Within PBEsol, silicon carbide [P-6m2, No. 187] is found to have a mass per unit volume of 3.715 g cm⁻³, a mean nearest-neighbor separation of 2.082 Å, an a of 2.845 Å, a lattice parameter c of 2.558 Å and a shortest distance between silicon and a neighbouring atom of 2.082 Å. Experiment gives SiC (phase not stated) a density of 3.2 g/cm³ (fibre). Within PBE0@PBE, SnHfO4 [P-421m] is found to have a computed E_g (direct) of 5.180 eV. Within AM05, CuZn4 [C2/m, No. 12] (under uniaxial strain of +3% in the [100] direction, other dimensions fixed) is found to have a density of states within about 0.2 eV of the Fermi energy of 0.185 states/eV per atom. An atomically thin sheet of BiSbSe3 (+1% uniaxial strain along the shortest lattice vector) was studied in PET-OMAD-S (machine-learned potential), where its elastic strain energy equals 0.431 meV/atom and its uniaxial membrane stress (negative in compression) equals 0.470 N/m. Within EAM (force field), Cu2Pt3 [P-3m1, No. 164] is found to have an elastic stiffness c44 of 43.84 GPa, a Poisson's ratio ν_H in the Hill approximation of 0.426, a longitudinal wave velocity of the polycrystalline aggregate of 3.803 km s⁻¹, a transverse sound velocity v_t of the polycrystalline aggregate of 1.362 km s⁻¹ and a θ_D^el of 191.7 K. Nb3VC2 [P3m1, No. 156] (+1.5% shear deformation between [1-100] and [11-20]) was studied in MACE-MPA-0 (machine-learned potential) (remark: without LO-TO splitting), where its highest Γ-point phonon frequency equals 571 cm^-1. GaAl2N3 [Cmc2_1, No. 36] was studied in PBEsol, where its lowest zone-center optical phonon frequency (negative if imaginary) equals 133.2 cm^-1 and its ε_∞ (isotropic average) equals 4.957. ScB7P8 [Imm2, No. 44] was studied in SevenNet-l3i5 (machine-learned potential) (remark: doubtful: it includes the strain energy of another functional's geometry), where its formation energy from the elements equals 0.24 eV atom⁻¹. ordered Cd0.25Zn0.75S0.5Se0.5 [R3m, No. 160] ((11-20)-plane biaxial strain: +1.2%) was studied in r2SCAN+D3(BJ), where its mean atomic volume equals 22.5 Å³/atom. Li2NiIn [F-43m, No. 216] was studied in MACE-MPA-0 (machine-learned potential), where its Voigt–Reuss–Hill shear modulus equals 27.77 GPa, its Hill Young's modulus E_H equals 71.31 GPa, its elastic stiffness c11 equals 73.46 GPa, its elastic stiffness c12 equals 45.80 GPa, its elastic stiffness c44 equals 44.14 GPa and its Poisson's ratio ν_H in the Hill approximation equals 0.284. TiNbGeSi3 [C222] was studied in r2SCAN+rVV10, where its computed band gap equals 0.00 eV. Within PBE, ordered Mg0.25Zn0.75O [Cm, No. 8] ([001] axis strained uniaxially by -0.5%) is found to have a computed E_g (direct) of 1.410 eV. As measured, Mg0.25Zn0.75O (alloy, wurtzite, P63mc) has a band gap of 3.8 eV (film, 300 K, optical absorption).